compound & space group & case & measured & theory & remark & result \\
\hline
orthorhombic AuIn3P4 & #47 & - & - & SCAN & - & N(E) within ~0.2 eV of E_F 0.341 states/eV per atom \\
orthorhombic CrMg2SeO8 & #38 & - & - & CHGNet 0.3.0 (machine-learned potential) & without LO-TO splitting & highest phonon wavenumber at q = 0 (without LO–TO splitting) 848 cm⁻¹ \\
orthorhombic AlScN2 & #33 & -2.25% biaxial strain in the (100) plane, other dimensions held & - & DFT (PBEsol) & doubtful & harmonic mean of the directional hole effective masses 0.716 m₀ \\
tetragonal ZrPbO3 & #140 & - & ZrPbO3 (Pbam): volume 14.27 Å³/atom (100 K, diffraction) & PET-MAD-S 1.6+D3(BJ) (machine-learned potential) & - & V/N 14.0 A^3/atom \\
cubic AlNi2Ru & #225 & on the lattice of MnNi2Al & - & DFT (PBEsol) & - & N(E) within ~0.2 eV of E_F 1.351 states/eV per atom; Fermi-surface average of v_F 1.501 10⁵ m/s; spin polarization ratio near the Fermi energy -49.31 %; highest spin moment of any atom 0.510 Bohr magnetons \\
GaAl4BN6 & P3m1 & - & - & SevenNet-0 (machine-learned potential) & - & lowest optical phonon frequency at Γ (imaginary shown as negative) 80.03 cm⁻¹ \\
ZrO2 & Fm-3m & on the lattice of CeO2 & unstrained ZrO2 (P21/c): band gap 5.5 eV & DFT (PBEsol) & - & calculated band-gap energy 2.68 eV \\
CdSeMoO6 & - & nanosheet, +1.5% biaxial strain in its plane & - & r2SCAN meta-GGA & - & E(ε) − E(0) 2.198 meV atom⁻¹; average in-plane stress σ_2D (+ tensile, − compressive) 1.907 N/m \\
cubic Pd3Au & #221 & on the lattice of AuAg3 & - & DFT (PBEsol) & - & bulk modulus K 110 GPa \\
orthorhombic InNiCu2F7 & #74 & - & - & PBE+U & - & cell parameter a 7.686 angstrom; b 10.83 angstrom; unit-cell parameter c 7.115 angstrom \\
monoclinic PdCo8Fe3 & #10 & -1% biaxial strain in the (010) plane & - & EAM (force field) & - & V/N 11.6 A^3/atom \\
tetragonal ZrCrCN & #123 & on the lattice of VZrCN & - & DFT-LDA & - & net magnetic moment μ 0.57 Bohr magnetons per atom \\
monoclinic Ga8P3As2Sb3 & #6 & - & - & SevenNet-0 (machine-learned potential) & - & lowest optical phonon frequency at Γ (imaginary shown as negative) 50.74 cm⁻¹ \\
hexagonal La2O3 & - & +2% uniaxial strain along [11-20] & - & DFT (PBEsol) & - & mean strain normal to the load axis -0.790 % \\
monoclinic PtVSe4 & #10 & - & - & DFT-LDA & - & net magnetic moment μ 0.20 Bohr magnetons per atom \\
bcc Ni & - & at 5 GPa & Ni (Fm-3m) at ambient pressure: volume 10.94 Å³/atom (diffraction) & PET-MAD-S 1.6 (machine-learned potential) & - & V/N 10.2 A^3/atom \\